Ni6BSi2 (P-62m): calculated and measured properties

Lattice constant a: calculated: DFT (PBE) 6.131 Å; DFT (r2SCAN) 6.082 Å; DFT (PBEsol) 6.078 Å | measured: 6.105 Å (Fe2P type (C22))
Lattice constant c: calculated: DFT (r2SCAN) 2.807 Å; DFT (PBE) 2.857 Å; DFT (PBEsol) 2.806 Å | measured: 2.875 Å (Fe2P type (C22))
Volume: calculated: DFT (PBE) 10.34 Å³/atom; PW91 10.41 Å³/atom; DFT (PBEsol) 9.964 Å³/atom; SevenNet-l3i5 (machine-learned potential) 10.27 Å³/atom; MACE-MPA-0 (machine-learned potential) 10.28 Å³/atom; PET-OMat-S (machine-learned potential) 10.27 Å³/atom; DFT (r2SCAN) 10 Å³/atom; SevenNet-0 (machine-learned potential) 10.26 Å³/atom; r2SCAN+rVV10 9.918 Å³/atom; PET-OMAD-S (machine-learned potential) 9.965 Å³/atom; PET-MAD-S 1.6 (machine-learned potential) 10.02 Å³/atom; DFT (LDA) 9.656 Å³/atom; OFR2 9.97 Å³/atom | measured: 10.38 Å³/atom (diffraction)